Computed values

Crystal & Space group & Case & measured & Functional & Remark & Result \\
\hline
NbSn3Se8 & P2/m & - & - & r2SCAN meta-GGA & - & DOS near EF (about ±0.4 eV) 0.211 states/eV per atom \\
Ti2WAl3 & No. 166 & - & - & r2SCAN meta-GGA & - & DOS near EF (about ±0.2 eV) 0.657 states/eV per atom; intraband plasma frequency ωp (isotropic average) 3.660 eV; intraband plasma frequency ωp (E ∥ ab) 3.028 eV; c-axis Drude plasma frequency 4.676 eV; ρ0λ averaged over transport directions 13.43 10⁻¹⁶ Ω m²; in-plane ρλ product 17.86 10⁻¹⁶ Ω m² \\
Zr2TiCu & No. 123 & - & - & HSE06 hybrid DFT & - & DOS near EF (about ±0.2 eV) 0.507 states/eV per atom; average electron speed at the Fermi level 3.634 10⁵ m/s \\
ReNi8 & No. 139 & - & - & r2SCAN meta-GGA & without LO-TO splitting & highest optical phonon frequency at Γ 299 cm^-1 \\
MgY2Cd & P4mm & - & - & r2SCAN meta-GGA & - & resistivity ρ at 300 K 41 uOhm cm \\
InGa5BAs7 & No. 160 & +1.5% uniaxial strain along [0001] & - & r2SCAN+rVV10 & - & energy relative to the unstrained structure 2.283 meV per atom; applied uniaxial stress (σ > 0 for tension) 2.230 GPa \\
ZnAl2GeO6 & R3 & - & - & r2SCAN meta-GGA & - & average volume per atom 9 Å3/atom \\
ordered Ba1.5Sr0.5GeSe4 & No. 6 & - & - & r2SCAN meta-GGA & - & mass per unit volume 4.888 g/cc; average nearest-neighbor distance ⟨dNN⟩ 2.609 Å; lattice parameter a 7.132 Å; unit-cell parameter b 7.120 Å; lattice parameter c 9.001 Å; β (conventional cell) 108.4 degrees \\
InVO4 & No. 141 & - & InVO4 (Cmcm): volume 13.53 Å³/atom (diffraction) & PET-MAD-S 1.6 (machine-learned potential) & - & average volume per atom 12 Å3/atom \\
Au2AgSb2Sn & No. 115 & - & - & PET-OMat-S (machine-learned potential) & - & average volume per atom 25 Å3/atom \\
SiGe5 & No. 44 & - & - & DFT (PBEsol) & - & average volume per atom 22 Å3/atom \\
La2FeCoO6 & No. 148 & - & - & optB86b-vdW & - & maximum local spin moment 3.581 Bohr magnetons \\
ordered PbSi0.5Ge1.5 & No. 8 & - & - & r2SCAN meta-GGA & - & E_f 0.2 eV per atom \\
Mg2CoSn & No. 194 & +1% uniaxial strain along [11-20] & - & r2SCAN meta-GGA & without LO-TO splitting & highest optical phonon frequency at Γ 289 cm^-1 \\
SrSnSe2 & R-3m & - & - & DFT (PBEsol) & - & mass per unit volume 5.296 g/cc; average nearest-neighbor distance ⟨dNN⟩ 3.044 Å; lattice parameter a 4.311 Å; lattice parameter c 21.29 Å; ⟨d⟩ from the Sr site to its 6 NNs 3.082 Å \\
LaIr2Al2 & No. 139 & - & - & r2SCAN meta-GGA & - & average volume per atom 19 Å3/atom \\